Compound  Space group  Case  Method  V/N [A^3/atom]  measured
rhombohedral TiTa₆W  R3m  -  DFT-PBE  17.8  -
Rb2PbBr6  I4/m  -  r²SCAN+rVV10  33.9  -
alpha-HC(NH₂)₂SnI₃  Amm2  -  r²SCAN+rVV10  21.2  volume = 21.13 Å³/atom (340 K, diffraction)
cubic Rb₂PdF₆  Fm3̄m  -  DFT (r2SCAN)  17.3  volume = 17.48 Å³/atom (diffraction)
Sc6IrTe2  P-62m  -  DFT-PBEsol  21.3  -
monoclinic ZrTiNi₂P₂  P2₁/m  -  DFT (r2SCAN)  13.2  -
NaGeI3  R3c  -  r²SCAN+rVV10  36.3  -
orthorhombic ScO(OH)  Cmc2₁  -  DFT (r2SCAN)  10.6  -
monoclinic Ga(NH₃)H₃  P2₁/m  -  HSE06+D3  10.3  -
orthorhombic Cs₂LiAsO₄  Cmc2₁  -  DFT (r2SCAN)  18.8  volume = 18.69 Å³/atom (diffraction)
orthorhombic K₂ZrTe₃  Cmc2₁  -  r²SCAN+rVV10  39.1  -
rhombohedral SrPbS₂  R3̄m  -  DFT (r2SCAN)  27.3  -
TlGe2IBr4  I4/mcm  -  DFT (r2SCAN)  33.5  -
orthorhombic PtSn₂  Pnnm  -  DFT (r2SCAN)  23.6  PtSn2 (Fm-3m): volume = 22.19 Å³/atom (diffraction)
cubic Mg₃Ru₂  P4₁32  -  DFT (r2SCAN)  16.5  volume = 16.63 Å³/atom (diffraction)
tetragonal KIrAs  P4/nmm  -  DFT (r2SCAN)  28.7  -
tetragonal Ca₄MgHg₅  P4/mmm  -  DFT (r2SCAN)  25.2  -
BaIr2Si  P4mm  -  DFT (r2SCAN)  22.8  -
trigonal Li₄Mg₂CS₂  P3̄m1  -  r²SCAN+rVV10  14.3  -
trigonal Be₇SiN₆  P31m  ISPIN = 1  DFT (r2SCAN)  7.5  -
rhombohedral AgVO₃  R3c  -  r²SCAN+rVV10  11.0  AgVO3 (C2/c): volume = 14.08 Å³/atom (diffraction)
tetragonal NaWO₂N  I4cm  -  r²SCAN+rVV10  11.8  -
cubic Ba₂GePoO₆  Fm3̄m  -  hybrid DFT (HSE06)  14.1  -
tetragonal TlF  P4/nmm  -  r²SCAN+rVV10  20.4  volume = 21.91 Å³/atom (diffraction)